{"compound": "zirconium silicate", "space_group": "I-4m2", "method": "PBE", "calculated E_gap [eV]": 3.2, "experimental value": "ZrSiO4 (I41/amd): band gap 7.1 eV (estimate from synchrotron-excited luminescence spectra)"}
{"compound": "AsIn3P2(010) slab", "space_group": "Imm2", "system": "12.6 Å slab", "method": "LDA", "calculated E_gap [eV]": 0.7}